As measured, MgLa2TiO6 (P21/c) has a = 5.564 Å (powder XRD, on the paper's own axes). Within PBEsol, MgLa2TiO6 in P21/c (+0.8% uniaxial strain along [100]) is found to have a cell length a of 5.568 Å, a cell parameter along the b axis of 5.558 Å, a length of lattice vector c of 9.576 Å, a density of 6.134 g cm⁻³, a ⟨d$_{NN}$⟩ of 2.054 Å and a d$_{min}$(La–first shell) of 2.386 Å. Experimentally, GaAs (F-43m) has a volume of 22.59 Å³/atom (diffraction). Within RPBE, zinc-blende GaAs in F-43m is found to have a volume per atom of 24.5 Å3/atom. Hf3 O8 Si1 in Immm (Imm2 configuration) was studied in PBEsol, where its volume per atom equals 11.2 Å3/atom. Within PBE, GaAl4BN6 in Cm (at 6 GPa) is found to have a theoretical bandgap of 3.63 eV. Within PBEsol, zinc tin nitride in P-6m2 (+1% uniaxial strain parallel to [1-100]) is found to have a cell length a of 3.653 Å, a length of lattice vector c of 4.478 Å, a density of 6.859 g cm⁻³, a ⟨d$_{NN}$⟩ of 2.100 Å, a d$_{min}$(Zn–first shell) of 2.100 Å and a distance from zinc to the furthest atom in its first coordination sphere of 2.239 Å. Ag4 O5 Te1 in P-1 was studied in PBE (remark: doubtful: it includes the strain energy of another functional's geometry), where its formation enthalpy equals -0.25 eV atom⁻¹. Measurements on ZnO (P63mc) find a highest zone-centre phonon of 551.7 cm⁻¹ (single crystal, 10 K, inelastic neutron scattering). B4 zinc oxide was studied in PET-MAD-S 1.6 (machine-learned potential) (remark: without LO-TO splitting), where its ω$_{max}$(Γ) equals 544 cm-1. A two-dimensional structure of Br1 Cd1 I1 (isotropic in-plane strain of +0.8%) was studied in PBEsol, where its strain energy equals 0.463 meV per atom and its average in-plane stress σ$_{2D}$ (+ tensile, − compressive) equals 0.290 N/m. brownmillerite Sr$_2$In$_2$O$_5$ in Ima2 was studied in HSE06, where its theoretical minimum direct band gap equals 2.299 eV. Experimentally, FeBr2 (hexagonal, P-3m1) has an ordered moment of 4.4 μB (for Fe, neutron diffraction). Within vdW-DF-C09, iron(II) bromide in P4$_2$/mnm (remark: not the ground state) is found to have a DOS within ~0.2 eV of E$_F$ of 1.238 states/eV per atom, a spin polarization ratio near the Fermi energy of -99.27 % and a largest single-site spin moment (m$_{max}$) of 3.463 μ_B. In experiments on ZnS (F-43m), the band gap is 3.7 eV (295 K, optical transmission). Within HSE06, zinc-blende ZnS in F-43m is found to have a theoretical bandgap of 3.39 eV. Within r2SCAN, Ba1 Ca3 F16 Mn4 in Cm is found to have a magnetization M of 0.00 Bohr magnetons per atom.